GaHfNiPt (#216) by PBEsol+DMFT → long-time d-shell moment in the paramagnet (maximum over sites) 0.116 μ_B, largest instantaneous d-electron local moment 0.994 μ_B, QP mass enhancement 1.212
vanadium(IV) telluride (VTe2) (#187), -1% (0001) biaxial strain by HSE06 → computed electronic band gap 0.66 eV
Au5In (C2/m) by PET-OMat-S (machine-learned potential) → formation energy from the elements -0.09 eV atom⁻¹
STeTi (#8) by LDA (remark: doubtful: it includes the strain energy of another functional's geometry) → formation energy from the elements -0.95 eV atom⁻¹
SbV6Zn (#200) by PBEsol → formation energy from the elements -0.07 eV atom⁻¹
BaN2Ti (#129) by r²SCAN → computed electronic band gap 1.01 eV
Be2Zn3CdTe6 (P1) by r²SCAN → average electronic part of the relative permittivity 7.530, orientationally averaged refractive index in the long-wavelength limit 2.744
BaCdPt2In (F222) by LDA → atomic volume 22.7 Å3/atom
As2Ga3In2Sb3 (#44) by HSE06 → atomic volume 28.7 Å3/atom
Mo2Ti3 (#166), +1% (0001) biaxial strain by EAM (force field) → softest optical mode frequency at q = 0 (negative if unstable) 171.3 cm⁻¹
tungsten monophosphide (WP) (#187) by PBEsol → computed electronic band gap 0.00 eV; vs lab value: WP (Pnma): band gap = 0 eV (a metal, no gap)
CdHgS3SeZn2 (#38), (100) biaxial strain, ε∥ = +2.25%, ε⊥ = 0 by HSE06 (remark: without LO-TO splitting) → highest phonon wavenumber at q = 0 (without LO–TO splitting) 282 cm⁻¹